DFT results

* zinc-blende Si0.5Sn0.5: WC (remark: without LO-TO splitting) top optical phonon 344 cm-1
* tetragonal V2CN in #123: LDA (remark: without LO-TO splitting) top optical phonon 636 cm-1
* tetragonal YPaO4 in #141, +4.5% equibiaxial strain in (001), other strain components zero: r2SCAN (remark: without LO-TO splitting) top optical phonon 612 cm-1
* hexagonal ordered Cd0.5Zn0.5Se in #186, ε_biax = +3% in the (0001) plane: PBEsol (remark: without LO-TO splitting) top optical phonon 226 cm-1
* cubic Li3NbS4 in #215: PBE (remark: without LO-TO splitting) top optical phonon 472 cm-1
* rhombohedral ordered AlP0.5As0.5 in #160: PBEsol (remark: without LO-TO splitting) top optical phonon 439 cm-1
* Li3Pb in Fm-3m: r2SCAN (remark: without LO-TO splitting) top optical phonon 338 cm-1
* orthorhombic MgPb in #51, ε_biax = -1.5% in the (001) plane: r2SCAN (remark: without LO-TO splitting) top optical phonon 177 cm-1
* trigonal In3ScAl2N6 in #157, ε_[11-20] = -0.8%, uniaxial: PBE (remark: without LO-TO splitting) top optical phonon 665 cm-1
* rhombohedral BaCdOS in #160, keeping the BaSrOS lattice: SevenNet-l3i5+D3(BJ) (machine-learned potential) (remark: without LO-TO splitting) top optical phonon 293 cm-1
* chalcopyrite AgAlTe2, ε_biax = -0.8% in the (001) plane: PBE (remark: without LO-TO splitting) top optical phonon 305 cm-1
* tetragonal CaCdSn2 in #123: PBE (remark: without LO-TO splitting) top optical phonon 188 cm-1
* rock-salt PbSe in #225, +2% equibiaxial strain in (001), other strain components zero: PBE+rVV10L (remark: without LO-TO splitting) top optical phonon 46 cm-1; vs measured: unstrained PbSe (Fm-3m): zone-centre TO phonon 44 cm⁻¹ (300 K)
* NbAl12 in Im-3: PET-OMat-S (machine-learned potential) (remark: without LO-TO splitting) top optical phonon 316 cm-1
* chalcopyrite AgAlSe2 in #122, keeping the AgGaSe2 lattice: PBE (remark: without LO-TO splitting) top optical phonon 335 cm-1
* Si2GeSb4 in P21/m: PET-OMAD-S (machine-learned potential) (remark: without LO-TO splitting) top optical phonon 342 cm-1
* cubic Cs3Sb in Fm-3m, +2.4% uniaxial strain along [110], other dimensions held: PBEsol (remark: without LO-TO splitting) top optical phonon 74 cm-1
* trigonal YAuOS in #156: PBEsol (remark: without LO-TO splitting) top optical phonon 487 cm-1
* orthorhombic ordered LiBaP0.5As0.5 in #25: PBE (remark: without LO-TO splitting) top optical phonon 359 cm-1
* wurtzite CdS in #186: PBEsol (remark: without LO-TO splitting) top optical phonon 295 cm-1; vs measured: CdS (F-43m): highest zone-centre phonon 246 cm⁻¹ (film, 4.1 nm, 100 K, in situ resonant Raman)
* CsCl-type PdLi in Pm-3m, +2% biaxial strain in the (001) plane: LDA (remark: without LO-TO splitting) top optical phonon 402 cm-1
* rhombohedral ordered Ge0.25Si0.75 in #160, pressure: 3 GPa: PET-OMAD-S (machine-learned potential) (remark: without LO-TO splitting) top optical phonon 507 cm-1; vs measured: Ge0.25Si0.75 (diamond-type random alloy, Fd-3m): highest zone-centre phonon 502 cm⁻¹ (film, 300 K, Raman scattering)
* tetragonal ZnFeO2 in #123: PET-OMat-S (machine-learned potential) (remark: without LO-TO splitting) top optical phonon 648 cm-1
* rhombohedral BiRuO3 in #160: MACE-MPA-0 (machine-learned potential) (remark: without LO-TO splitting) top optical phonon 553 cm-1